Simulation summary

Formula	Space group	System	Theory	Remark	Result	experimental value
MgHgZn2O4	Pmm2, no. 25	-	DFT (r2SCAN)	without LO-TO splitting	maximum zone-center phonon frequency (no LO-TO splitting) 562 cm-1	-
Cs3KLi2P2	Pm, no. 6	under +2.25% shear between [001] and [010]	DFT (r2SCAN)	-	elastic strain energy 0.430 meV per atom; shear stress 0.182 GPa	-
Cd2LaS3	P-3m1	-	r2SCAN+SOC	-	heat of formation -1.2 eV per atom	-
Hf2S	P63/mmc, no. 194	-	mBEEF	-	mean atomic volume 19 A^3/atom	-
fcc Au	-	-	WC+SOC	-	calculated energy band gap 0.0 eV	band gap = 0 eV (a metal, no gap)
La2GaSi3	Pmm2, no. 25	-	DFT-PBEsol	-	resistivity ρ at 300 K 35 uOhm cm	-
TiSi2S6	P-31m, no. 162	-	PBEsol+DMFT	-	largest lasting magnetic moment of any d shell in the paramagnetic regime 0.027 Bohr magnetons; largest instantaneous d-electron local moment 1.403 Bohr magnetons; quasiparticle mass enhancement factor m*/m_b 1.086	-
ordered MgTe0.25Se0.75	P-43m, no. 215	-	DFT (r2SCAN)	-	heat of formation -1.3 eV per atom	-
AgInTe2	I-42m, no. 121	+1% biaxial (110) strain at constant perpendicular cell length	DFT-PBEsol	-	elastic strain energy 0.945 meV per atom; avg. in-plane stress (+ = tension) 0.446 GPa	-
BaCaTiSe4	P4/nbm, no. 125	-	DFT-PBEsol	-	ε_s 8	-
AuBiS2	R-3m, no. 166	ε_biax = -0.75% in the (0001) plane	PET-OMat-S (machine-learned potential)	-	elastic strain energy 0.436 meV per atom; avg. in-plane stress (+ = tension) -0.317 GPa	-
Ti4N3	Cmmm, no. 65	-	PET-OMAD-S (machine-learned potential)	-	heat of formation -1.8 eV per atom	-
MgCeSn	I4/mmm	+3% biaxial strain in the (100) plane	DFT-PBEsol	-	calculated energy band gap 0.0 eV	-
KRbTl2O2	Cm, no. 8	-	MACE-MPA-0 (machine-learned potential)	-	mean atomic volume 26 A^3/atom	-
Zr3N4	Fd-3m, no. 227	-	hybrid DFT (HSE06)	-	mean atomic volume 13 A^3/atom	Zr3N4 (I-43d): volume = 10.94 Å³/atom (diffraction)
Zr2AgIn	Pmmm, no. 47	-	DFT-PBEsol	-	bulk modulus 111 GPa	-